Computed values

* TiSnSSe3 (Pm), isolated sheet, thickness of 2 layers: LDA WF 6.02 eV
* BaPdGe3 (I4mm), (100) surface, 9.1 Å film: r2SCAN+SOC (remark: doubtful) D(E) averaged from about 0.2 eV below to about 0.2 eV above E_F 0.382 states/eV per atom
* Zr3N2S (P63/mmc), Se on the S site (Se_S), 1-in-6 replacement: r2SCAN+SOC D(E) averaged from about 0.4 eV below to about 0.4 eV above E_F 0.286 states/eV per atom
* Ti3TaAl8 (Amm2), neutral vacancy on the Ti sublattice (V_Ti) (site 2 of 3), 36-atom cell, chemical potentials of the pure elements: SCAN+rVV10 (remark: doubtful: it includes the strain energy of another functional's geometry) formation enthalpy 2.31 eV
* (110) MgAu2Sn surface (Fm-3m), 9.5 Å thick film: r2SCAN+SOC WF 4.37 eV
* Mg3In (P63/mmc), Pb substituting for In, 1 in 12: vdW-DF2 D(E) averaged from about 0.4 eV below to about 0.4 eV above E_F 0.431 states/eV per atom
* ZrO2 (P42/nmc), Re substituting for Zr, 1 in 16: LDA total spin magnetic moment of the cell 1 Bohr magnetons, maximum site-projected spin moment 0.725 Bohr magnetons
* Zr6Ru2Li3Zn (I4mm): PET-OMAD-S (machine-learned potential) bulk modulus K 91 GPa
* (0001) Mg4Zn3 surface (P63/m), 11.5 Å thick film: HSE06 calculated energy band gap 0.00 eV
* Cd2HgZnSe4 (Amm2), Sb on the Cd site (Sb_Cd), 1-in-8 replacement: r2SCAN+SOC (remark: doubtful: it includes the strain energy of another functional's geometry) energy of substitution 2.65 eV
* MgAl2Se2Te2 (C2): HSE06 average distance from Al to its 4 nearest neighbors 2.512 angstrom
* RuPtNi3Al5 (P4mm): PBEsol elastic stiffness c33 263.0 GPa, elastic stiffness c44 114.3 GPa, ν_H 0.315, longitudinal sound velocity v_l (polycrystalline) 6.033 km/s, aggregate shear-wave velocity V_S 3.138 km/s, elastic Debye temperature θ_D 449.9 K
* (101) Pt3Ga surface (I4/mcm), 4.5 Å thick film: HSE06 (remark: doubtful: it includes the strain energy of another functional's geometry) γ_surf 1.70 J/m^2
* ZrSe2 (P63mc), sheet, 4 layers: HSE06+D3 energy of cleavage 0.24 J/m^2
* barium metastannate (I4/mcm): r2SCANh calculated widest gap in the density of states around E_F 2.508 eV, calculated gap between the highest occupied and lowest unoccupied levels 2.508 eV [measured: BaSnO3 (cubic perovskite, Pm-3m): band gap = 3.17 eV (single crystal, 5 K, optical absorption)]
* Co2AgCu (I4/mmm), neutral vacancy on the Ag sublattice (V_Ag), supercell of 36 atoms: r²SCAN D(E) averaged from about 0.4 eV below to about 0.4 eV above E_F 0.598 states/eV per atom, electron spin polarization in an energy window around E_F -54.72 %, total spin magnetic moment of the cell 34.03 Bohr magnetons, maximum site-projected spin moment 2.042 Bohr magnetons